Calculated properties

Experiment gives MgZn2O3 (alloy, P63mc) a band gap of 3.99 eV (film, optical transmission). When MgZn$_2$O$_3$ in No. 156 is calculated with GW (G₀W₀@PBE), the calculated smallest direct gap is 2.603 eV.

We ran PET-MAD-S 1.6 (machine-learned potential) on TiPtSi in No. 62 ((010) plane strained biaxially by -1%) (remark: without LO-TO splitting) and found that its top optical phonon is 442 cm⁻¹.

We ran HSE06@PBE on a 2D sheet of SnGeS$_2$ (uniaxial strain of +1.5% in the sheet plane, transverse to the shortest primitive vector, no Poisson relaxation) and found that its calculated smallest direct gap is 2.033 eV.

We ran DFT-HSE06 on Zn$_2$SSe in No. 115 (+2.4% biaxial strain parallel to (110), zero out-of-plane strain) and found that its calculated smallest direct gap is 2.389 eV.